First-principles data

formula & symmetry & case & functional & volume [Å³/atom] & lab value \\
\hline
Ga$_{6}$AuLa & P4/mmm, tetragonal & (100) plane strained biaxially by -2% & r2SCAN meta-GGA & 19.3 & - \\
HgAu$_{2}$GeS$_{2}$Te$_{2}$ & Fmm2, orthorhombic & - & WC & 26.4 & - \\
Ba2LuPO6 & Fm-3m & - & DFT-LDA & 12.1 & - \\
Ga$_{2}$B$_{2}$N$_{3}$Sb & R3m, rhombohedral & - & DFT (PBEsol) & 11.6 & - \\
rhombohedral BiBaO$_{3}$ & - & (11-20) plane strained biaxially by +1.5% & DFT (PBEsol) & 16.5 & unstrained BiBaO3 (R-3): volume 16.52 Å³/atom (diffraction) \\
Ta2VAlN2 & P4/nmm & - & PET-MAD-S 1.6 (machine-learned potential) & 11.8 & - \\
NaAlSe2 & I4/mcm & - & PET-OMAD-S (machine-learned potential) & 22.4 & NaAlSe2 (C2/c): volume 24.88 Å³/atom (diffraction) \\
GaIn$_{2}$P$_{2}$As & I-4m2, tetragonal & - & GFN1-xTB (tight binding) & 25.2 & - \\
Mo$_{3}$Nb$_{2}$Ti & Amm2, orthorhombic & - & HSE06 hybrid DFT & 16.3 & - \\
ordered Cd$_{0.5}$Hg$_{0.5}$S & I-42d, tetragonal & - & r2SCAN meta-GGA & 25.7 & - \\
HfCl$_{4}$ & I4$_{1}$/amd, tetragonal & - & r2SCAN meta-GGA & 22.6 & HfCl4 (P2/c): volume 27.35 Å³/atom (diffraction) \\
ZrPt2S2Te4 & P3m1 & at 1 GPa & rVV10 & 24.6 & - \\